## C7H3AsF8N4S3 in P-1
r2SCAN+rVV10 results
average volume per atom: 12.7 Å³/atom

## Co2NiGa3 in P4/mmm
r2SCAN meta-GGA results
average volume per atom: 11.8 Å³/atom

## triclinic KHg2MnBr8 in P-1
r2SCAN+U+rVV10 results
average volume per atom: 30.8 Å³/atom

## cubic NbFe4Ru in F-43m
r2SCAN meta-GGA results
average volume per atom: 13.2 Å³/atom

## tetragonal La2TiIr4Si3 in P-4m2
r2SCAN meta-GGA results
average volume per atom: 18.0 Å³/atom

## monoclinic Ti6NbPt5 in P2/m
r2SCAN meta-GGA results
average volume per atom: 15.8 Å³/atom

## hexagonal Na5Cd3F12 in P-62m
r2SCAN meta-GGA results
average volume per atom: 13.5 Å³/atom

## cubic SrNiSi in P2_13
r2SCAN meta-GGA results
average volume per atom: 20.7 Å³/atom

## trigonal BaZn2As2 in P-3m1
r2SCAN meta-GGA results
average volume per atom: 24.1 Å³/atom
expt.: BaZn2As2 (Pnma): volume = 23.19 Å³/atom (diffraction)

## tetragonal Hf2Rh2Au in P4/mbm
r2SCAN meta-GGA results
average volume per atom: 17.6 Å³/atom

## monoclinic Ca3AgSi3 in C2/m
r2SCAN meta-GGA results
average volume per atom: 22.6 Å³/atom

## rhombohedral KPaAs2 in R-3m
r2SCAN+rVV10 results
average volume per atom: 29.4 Å³/atom